DFT results

Al2LaS6Y (R32), biaxially strained by +2.4% in the (0001) plane; HSE06@PBE; computed minimum direct band gap: 2.404 eV
marcasite-type As2Ru, ε_[010] = -0.75%, uniaxial; r2SCAN meta-GGA (remark: without LO-TO splitting); highest-frequency Γ mode without LO–TO splitting: 306 1/cm
Nb3Au (Pm-3n); GGA-PBE (remark: without LO-TO splitting); highest-frequency Γ mode without LO–TO splitting: 215 1/cm
Si5GeN8 (Pm), -0.75% biaxial strain in the (001) plane; SevenNet-l3i5+D3(BJ) (machine-learned potential); energy relative to the unstrained structure: 1.564 meV/atom; average of the two in-plane principal stresses (tension taken as positive): -3.109 GPa
N3Nb2Ti (C2/m), C2/m-ordered; r2SCAN meta-GGA; V/N: 10 Å³ per atom
zinc-blende AsGa, ε_[110] = -0.8%, uniaxial; r2SCAN0; computed minimum direct band gap: 1.897 eV [expt.: unstrained AsGa (zincblende, F-43m): band gap = 1.42 eV (300 K, spectroscopic ellipsometry)]
Pt3Rb2S4 (Fmmm); CHGNet 0.3.0 (machine-learned potential); V/N: 27 Å³ per atom [expt.: volume = 25.59 Å³/atom (diffraction)]
BaSb6Zr (C2/m); GGA-PBE; computed bandgap energy: 0.0 eV
rhombohedral BaO3Ti, biaxially strained by +1.5% in the (0001) plane; GGA-PBE (remark: doubtful: the result may have an error that comes from the set-up or the analysis); reciprocal of the direction-averaged inverse hole effective mass: 1.463 m₀
AlIn5P6 (P-4m2); PET-OMAD-S (machine-learned potential); bulk elastic modulus: 67 GPa
BaLaNi2S6 (Fm-3m); r2SCAN meta-GGA; V/N: 19 Å³ per atom
ordered PtGe0.125Si0.875 (Pm), biaxially strained by -0.75% in the (010) plane; r2SCAN meta-GGA; average DOS within approximately ±0.4 eV of the Fermi level: 0.232 states/eV per atom; energy relative to the unstrained structure: 1.563 meV/atom; average of the two in-plane principal stresses (tension taken as positive): -1.891 GPa
AgAuLi2O4Pd2 (Pmm2), biaxially strained by +1% in the (100) plane; PET-OMat-S (machine-learned potential); energy relative to the unstrained structure: 0.980 meV/atom; average of the two in-plane principal stresses (tension taken as positive): 1.233 GPa
F6KRb2V (Fm-3m), ε_[111] = -2.4%, uniaxial; GGA-PBEsol; cell length a: 8.832 Å; calculated density: 3.618 g/cc; nearest-neighbor distance averaged over all atoms: 2.210 Å; minimum distance from Rb to its nearest neighbors: 3.039 Å; longest Rb–neighbour distance in the first coordination sphere: 3.171 Å; average transverse strain: 0.969 % [expt.: unstrained F6KRb2V (Fm-3m): a = 8.855 Å; unstrained F6KRb2V (elpasolite, Fm-3m): density = 3.59 g/cm³ (powder)]
fluorite-type CoSi2 (Fm-3m); AM05+SOC; average DOS within approximately ±0.2 eV of the Fermi level: 0.339 states/eV per atom; average Fermi velocity: 7.601 10⁵ m/s
h-BN (P63/mmc), biaxially strained by -4.5% in the (0001) plane, cell otherwise fixed; PBE+rVV10L; effective mass of electrons: 0.62 m₀